DFT results

YAl7N8 [P4/mmm] | GGA-PBEsol | average volume per atom: 9.3 Å^3/atom
CdHgZn3S5 [R3m], (0001) plane strained biaxially by -1.6% | WC | average volume per atom: 21.3 Å^3/atom
ZrHfO4 [P2/c] | r²SCAN | average volume per atom: 14.2 Å^3/atom
SiSn [Cm], (010) plane strained biaxially by +1% | GGA-PBE | average volume per atom: 28.4 Å^3/atom
TiWO5 [I4mm] | GGA-PBEsol | average volume per atom: 17.4 Å^3/atom
AuBe [Pm-3m] | PET-MAD-S 1.6 (machine-learned potential) | average volume per atom: 13.0 Å^3/atom [observed: AuBe (P213): volume 12.71 Å³/atom (diffraction)]
Pb2SnNb3O9 [P-3m1] | GGA-PBEsol | average volume per atom: 13.1 Å^3/atom
RuNiSi [F-43m] | r²SCAN | average volume per atom: 13.7 Å^3/atom
Mg3ZnO4 [R-3m], -0.5% axial strain in the [0001] direction | SevenNet-0 (machine-learned potential) | average volume per atom: 9.8 Å^3/atom
B2 MgLi [Pm-3m] | GGA-PBEsol | average volume per atom: 19.9 Å^3/atom
Cu [Fm-3m] | GGA-PBE | average volume per atom: 12.0 Å^3/atom [observed: volume 11.58 Å³/atom (diffraction)]
germanium(IV) sulfide-II, (110) plane strained biaxially by -0.5% | PBE+D3(BJ) | average volume per atom: 23.0 Å^3/atom [observed: unstrained GeS2 (I-42d): volume 22.88 Å³/atom (diffraction)]